Calculated properties

Task: estimate the r2SCAN+rVV10 result for a (201)-oriented surface of AgSbSe (space group Pnma) (remark: perhaps lowered by a distortion).
Answer: surface energy γ 0.4 J m⁻²

Q: What does r2SCAN meta-GGA give for Co2Si (space group Pnma)?
A: The net magnetization is 0.5 μ_B/atom.

Task: estimate the r2SCAN meta-GGA result for BaHgGe₂O₆ (space group C2/c).
Answer: formation energy per atom -1.8 eV per atom

Q: What does PBEsol+DMFT at 600 K with a fixed double counting, paramagnetic give for FeNbTe2 (space group Pmna) (double counting: fixed, kelvin: 600)?
A: The calculated paramagnetic-phase band gap from dynamical mean-field theory is 0.0 eV, the effective mass enhancement from dynamical mean-field theory is 2.60, the DMFT electronic specific heat coefficient per formula unit is 38.4 mJ/(mol K²), the largest long-lived local moment of the paramagnet along a single axis from dynamical mean-field theory is 1.50 μ_B and the max. local √⟨m_z²⟩ (DMFT) is 2.18 μ_B.

Task: estimate the derived from DFT (r2SCAN) result for Rb6PbMgSc4S12 (space group P-1) (start: r²SCAN).
Answer: energy gap E_g of the r²SCAN calculation used as input to G₀W₀ 0.86 eV

Q: What does r2SCAN+rVV10 give for Zn₃O₂Se (space group P2₁)?
A: The calculated smallest valence-to-conduction band separation at the same k-point is 0.65 eV.

Task: estimate the r2SCAN+U+rVV10 result for Fe₃O₃(OH)₃·H₂O (space group P1).
Answer: net magnetization 0.0 μ_B/atom

Task: estimate the r2SCAN+rVV10 result for TiRuS₃ (space group P2₁/m).
Answer: formation energy per atom -1.1 eV per atom

Task: estimate the r2SCAN meta-GGA result for BaMgSn2Se6 (space group Pccn) (no spin).
Answer: formation energy per atom -1.0 eV per atom

Q: What does r2SCAN meta-GGA give for BaSr₃Pt₅ (space group Cmcm)?
A: The volumetric mass density is 9.61 g cm⁻³, the energy relative to competing phases is 55 meV atom⁻¹, the cohesive energy of the solid is 4.85 eV per atom and the DOS(E_F) is 0.18 per eV per atom.

Task: estimate the r2SCAN+U result for Mo₃O₅ (space group C2/m).
Answer: calculated bandgap 0.9 eV

Task: estimate the r2SCAN meta-GGA result for KTa₂₀Te₁₀ (space group I4/m).
Answer: G 19 GPa and elastic modulus 48 GPa

Q: What does r2SCAN meta-GGA give for SrYGaTe₄ (space group Pnma)?
A: The calculated bandgap is 1.3 eV.

Q: What does r2SCAN meta-GGA give for Mg₂Ta₇V₂Be₃₂C₂₆ (space group P4/mmm)?
A: The calculated bandgap is 0.0 eV.

Q: What does r2SCAN meta-GGA give for PdGe (palladium monogermanide) (space group P2₁3)?
A: The mean atomic volume is 16 A^3/atom.
Experiment gives PdGe (Pnma) a volume of 15.75 Å³/atom (diffraction).

Q: What does r2SCAN+U give for NiHf₂O₆ (space group P4₂/mnm)?
A: The mean atomic volume is 11 A^3/atom.

Task: estimate the PBEsol+DMFT at 600 K result for LiMgTi₄V₂N₈ (space group C222) (double counting: following, bands: pbesol, kelvin: 600).
Answer: share of the density of states projected onto magnetic ions at the poorer gap edge in dynamical mean-field theory (0 if there is no gap or a wide band sets it) 0.00 %

Q: What does HSE06 hybrid DFT give for BeV₂O₆ (space group P4₃2₁2)?
A: The calculated bandgap is 4.3 eV.

Task: estimate the HSE06 hybrid DFT result for ordered BaMg₁.₅Zn₀.₅P₂ (space group P-3m1).
Answer: HSE06 minimum direct gap deformation potential dE_g^dir/d ln V 0.57 eV

Q: What does r2SCAN+rVV10 give for Cu₂ZnSnO₄ (space group C2/m)?
A: The mean atomic volume is 12 A^3/atom.

Q: What does r2SCAN meta-GGA give for Ba3CS (space group C2) (remark: the magnetic order is undecided)?
A: The net magnetization is 0.1 μ_B/atom.

Task: estimate the r2SCANh result for BeScON (space group Pca2₁).
Answer: calculated smallest valence-to-conduction band separation at the same k-point 1.86 eV, volumetric mass density 3.72 g cm⁻³ and energy relative to competing phases 104 meV atom⁻¹

Q: What does r2SCAN meta-GGA give for Mn₂Co₃NiSi₃ (space group P6₃/mcm)?
A: The stabilisation energy of spiral magnetic order with respect to the lowest-energy collinear order is 0.0 meV per magnetic atom, the spin-spiral rotation angle per unit length is 0 ° per nm and the deviation from collinearity of the nearest mutually rotated spins in the spin spiral is 0.00 °.

Q: What does r2SCAN meta-GGA give for Ti8C (space group Fm-3m)?
A: The G is 53 GPa and the elastic modulus is 139 GPa.